{"formula": "Mg3WO6", "sg": "P21/c", "xc": "HSE06", "formation energy from the elements [eV atom⁻¹]": -2.53}
{"formula": "Zr5Ti7O24", "sg": "Pc", "xc": "HSE06", "calculated min. direct gap [eV]": 4.84, "calculated SOC-corrected band gap [eV]": 4.84}
{"formula": "cubic SrFeO3", "xc": "BEEF-vdW", "calculated electronic band gap [eV]": 0.00, "measured": "SrFeO3 (Pm-3m): band gap = 0.0 eV (film, ellipsometry)"}
{"formula": "Sr2BiH", "sg": "P4/nmm", "xc": "r2SCAN+rVV10", "calculated electronic band gap [eV]": 1.08}
{"formula": "La2Pt4AlSi3", "sg": "P-4m2", "xc": "r2SCAN", "formation energy from the elements [eV atom⁻¹]": -1.20}
{"formula": "Cu3As", "sg": "I-43d", "case": "(2 1 1) face", "xc": "PBEsol", "surface energy γ [J/m2]": 1.12}
{"formula": "Y3GaO6", "sg": "R-3", "xc": "r2SCAN+rVV10", "net magnetic moment μ [μB/atom]": 0.00}
{"formula": "LuCu6O8", "sg": "Fm-3m", "xc": "r2SCAN+U+rVV10", "ρ [g/cc]": 5.86, "energy relative to the most stable decomposition products [meV per atom]": 87}
{"formula": "Zr2Se3", "sg": "C2/m", "xc": "r2SCAN", "degree of elongation of the equilibrium particle shape": 1.1, "flatness of the minimum-surface-energy crystal shape": 1.06, "fraction of the Wulff shape covered by the predominant {hkl} family [%]": 34, "average surface energy γ_avg of the Wulff particle [J/m2]": 0.54, "E_f of a 5 nm nanoparticle [eV atom⁻¹]": -1.472, "ECS sphericity": 0.88}
{"formula": "LaGd7Ga8O24", "sg": "Cm", "case": "(20-1) surface", "xc": "r2SCAN", "surface energy γ [J/m2]": 1.49}
{"formula": "Ti35Al14C21P", "sg": "R3", "case": "no spin", "xc": "r2SCAN", "formation energy from the elements [eV atom⁻¹]": -0.83}
{"formula": "Li2Mg3Si2", "sg": "R-3m", "xc": "HSE06", "calculated electronic band gap [eV]": 0.00}
{"formula": "Rb2HgCl2F2", "sg": "I4/mmm", "xc": "r2SCAN", "vertical energy gap from the conduction band edge to the next band up [eV]": 3.99, "minimum energy spacing between the highest and second-highest valence bands near the band edge [eV]": 0.27, "minimum eigenvalue of the hole effective-mass tensor [mₑ]": 1.96, "absolute VBM offset between spin channels [eV]": 0.00, "energy separation between the highest and second-highest valence bands at the VBM k-point [eV]": 0.27}
{"formula": "Nb3Sb2Te5", "sg": "P42/mnm", "case": "(211) surface", "xc": "r2SCAN", "surface energy γ [J/m2]": 0.84}
{"formula": "Ti2NbPd", "sg": "P4/mmm", "case": "(1 0 3) face", "xc": "r2SCAN", "WF [eV]": 4.04}
{"formula": "Nd2CuIn3", "sg": "P3m1", "xc": "r2SCAN", "V/N [Å³ per atom]": 25.4}